Calculated properties

Compound & Symmetry & Case & Functional & Remark & Result & observed \\
\hline
LaNiSiN & P4/nmm & - & DFT-HSE06 & doubtful: it includes the strain energy of another functional's geometry & formation energy from the elements -1.1 eV atom⁻¹ & - \\
SrMg2O3 & Immm & (1 0 0) slab, 5.0 Å film & DFT-HSE06 & - & E_vac − E_CBM 2.2 eV & - \\
stannite Cu2ZnSnS4 & - & substitutional platinum on the tin site, 1 in 4 & r2SCAN+SOC & doubtful: it includes the strain energy of another functional's geometry & substitution energy 1.7 eV & - \\
GdRuO4 & P21/c & (0 0 1) slab, 10.8 Å film & DFT-PBEsol & not the ground state; doubtful & work function Φ 4.5 eV & - \\
PuRh3 & Pm-3m & (1 1 1) slab, 9.1 Å film & DFT-HSE06 & - & theoretical band gap 0.0 eV & bulk PuRh3 (AuCu3 type, Pm-3m): band gap 0 eV (metallic, no gap) \\
Al3PAsSb & P3m1 & Se substituting for As (site 1 of 2), 1 in 8 & TM & - & theoretical HOMO-LUMO energy gap ΔEHL 0.000 eV & - \\
Ag3Cu2 & P4/mmm & (1 0 1) slab, 11.1 Å film & r2SCAN+SOC & - & work function Φ 4.2 eV & - \\
Ga5P3As2 & Imm2 & (1 0 0) slab, 7.8 Å film & BLYP & - & theoretical band gap 1.3 eV & bulk GaAs0.4P0.6 (alloy, F-43m): band gap 2.1 eV (300 K) \\
NaAuO2 & Cmcm & (1 0 0) slab, 9.0 Å film & SCAN+rVV10 & - & E_vac − E_CBM 3.8 eV & - \\
Sr4Rh2Au2CN & I4/mmm & - & GAM & - & density of states within about 0.4 eV of the Fermi energy 0.349 states/eV per atom; ω_max(Γ) of the simulation cell 818.5 cm⁻¹; ΔE_mix vs. P4/mmm Sr2RhAuN and P4/mmm Sr2RhAuC -38.57 meV atom⁻¹ & - \\
BaSr & - & slab model of the (10-10) surface, about 11 Å thick, with Eu for the outermost Ba & HSEsol & - & density of states within about 0.2 eV of the Fermi energy 1.041 states/eV per atom; spin polarisation near the Fermi level 6.70 %; max. atomic spin moment ms 7.269 μ_B & - \\
Ba4ZrTa2RuO12 & R-3m & - & DFT-r2SCAN & - & formation energy from the elements -3.1 eV atom⁻¹ & - \\
FeCoNi3 & I4mm & - & HISS & - & density of states within about 0.2 eV of the Fermi energy 0.306 states/eV per atom; spin polarisation near the Fermi level -42.22 %; max. atomic spin moment ms 3.223 μ_B & - \\
Ti3SnC & Cmcm & - & r2SCAN+SOC & - & density of states within about 0.4 eV of the Fermi energy 0.638 states/eV per atom & - \\
α-As2Te3 & C2/m & Na substituting for As (3-fold site), 1 in 12 & rVV10 & - & lattice constant a 13.83 Å; b 4.204 Å; c lattice constant 10.49 Å; mean dopant-site bond length (CN = 3) 3.133 Å; volumetric strain based on volume per atom -1.348 % & - \\
Hf2ZrS2Se4 & - & sheet & HISS & - & E_vac − E_CBM 4.9 eV & - \\
SnPtS3Te & P3m1 & substitutional phosphorus on the sulfur site (site 2 of 3), 1 in 12 & rev-vdW-DF2 & - & substitution energy 0.6 eV & - \\
Zr2Ru3In & P4/mmm & Au substituting for Ru (next to 6 Ru and 8 Zr), 1 in 12 & MACE-MPA-0 (machine-learned potential) & - & substitution energy 0.6 eV & - \\
MgZr2Mo & P4/mmm & neutral interstitial hydrogen, 32-atom cell, from the pure elements & GAM & doubtful: it includes the strain energy of another functional's geometry & formation enthalpy 0.0 eV & - \\
Au4Cu4In & I4/m & - & PET-OMat-S (machine-learned potential) & doubtful: it relaxed to a cell whose proportions differ from the given one's by over 8% & bulk modulus B 115 GPa & - \\
Mg3Y3IrCuZn & P3 & neutral magnesium vacancy, 27-atom cell & vdW-DF-C09 & - & density of states within about 0.4 eV of the Fermi energy 0.781 states/eV per atom & - \\
Sc2SnN & P63/mmc & (11-20) surface, 4.9 Å film & DFT-PBEsol & - & work function Φ 2.9 eV & - \\
CsMoO3 & P21/m & (0 0 1) slab, 14.2 Å film & DFT-PBEsol & - & E_vac − E_VBM 2.9 eV & - \\
Cd4At7Cl & P1 & - & DFT-r2SCAN & - & formation energy from the elements -0.9 eV atom⁻¹ & - \\
Rb2KTlI4 & P2/m & neutral iodine vacancy (next to 1 K, 3 Rb and 2 Tl), 32-atom cell, from the pure elements & DFT-r2SCAN & - & formation enthalpy 3.6 eV & - \\
Ti2TaW2N5 & P3m1 & - & SG4 & - & density of states within about 0.4 eV of the Fermi energy 0.436 states/eV per atom & - \\
TaMo3Se6Te2 & Cm & - & rev-vdW-DF2 & - & density of states within about 0.4 eV of the Fermi energy 0.381 states/eV per atom & - \\
TaNbPd & P4/nmm & (1 0 0) slab, 8.2 Å film & DFT-HSE06 & doubtful: it includes the strain energy of another functional's geometry & surface formation energy 2.6 J/m² & - \\
BeHgZnTe3 & Imm2 & - & DFT-r2SCAN & - & formation energy from the elements -0.4 eV atom⁻¹ & - \\
ZrSnSe4 & P21/m & isolated sheet, 2 layers & r2SCAN+D3(BJ) & - & theoretical band gap 0.9 eV & - \\
lithium niobite (LiNbO2) & - & substitutional magnesium on the lithium site, 1 in 8 & DFT-HSE06 & doubtful: it includes the strain energy of another functional's geometry & substitution energy 1.9 eV & - \\
Zn2SeMoO7 & P21 & P substituting for O (site 6 of 7), 1 in 28 & DFT-r2SCAN & - & substitution energy 5.4 eV & - \\